Computed values

compound & symmetry & system & functional & total magnetic moment per atom [μ_B/atom] & expt. \\
\hline
tetragonal Al$_2$Mn & P4/mmm, #123 & fixed MnGa$_2$ cell & DFT (PBEsol) & 0.4 & - \\
cubic MnS$_2$ & Fd$\bar{3}$m, #227 & fixed TiS$_2$ cell & MS-PBEl & 1.0 & - \\
rutile O$_2$V & - & +1.2% [110] uniaxial strain & OFR2 & 0.3 & - \\
cubic CoGeMn$_2$ & F$\bar{4}$3m, #216 & P = 16 GPa & DFT (PBEsol) & 0.8 & CoGeMn2 (F-43m) at ambient pressure: saturation moment per atom = 0.7475 μB (polycrystal, 5 K, SQUID) \\